Calculations on Ge3Si (No. 11) with DFT (r2SCAN) yield a cell volume per atom of 22.0 Å³ per atom.
Calculations on CaMg2Cu4 (I4/mcm) with SevenNet-0 (machine-learned potential) yield a cell volume per atom of 17.6 Å³ per atom.
With DFT-PBEsol, we obtain for HfMoO4 (No. 65) a cell volume per atom of 11.9 Å³ per atom.
With DFT (r2SCAN), we obtain for NaNbRhIn (No. 216) a cell volume per atom of 17.0 Å³ per atom.
Experiment gives TiN (Fm-3m) a volume of 9.51 Å³/atom (diffraction). With SCAN, we obtain for rock-salt TiN (Fm-3m) a cell volume per atom of 9.5 Å³ per atom.
With DFT (r2SCAN), we obtain for Ca2LaInSeS3 (No. 6) a cell volume per atom of 26.3 Å³ per atom.
Calculations on Ta3Ag (No. 223) with PET-OMAD-S (machine-learned potential) yield a cell volume per atom of 17.3 Å³ per atom.
Calculations on Fe3Ni4 (No. 71) with PET-OMat-S (machine-learned potential) yield a cell volume per atom of 11.2 Å³ per atom.
Calculations on Pd3AgZn (C2/m) with PET-MAD-S 1.6 (machine-learned potential) yield a cell volume per atom of 15.0 Å³ per atom.
Calculations on Cd2Hg2STe3 (No. 160) with DFT (r2SCAN) yield a cell volume per atom of 32.9 Å³ per atom.
Calculations on MgHfPd2 (No. 65) with hybrid DFT (HSE06) yield a cell volume per atom of 17.6 Å³ per atom.
Calculations on Cu2HfSe2Te (No. 12) with PET-OMat-S (machine-learned potential) yield a cell volume per atom of 23.5 Å³ per atom.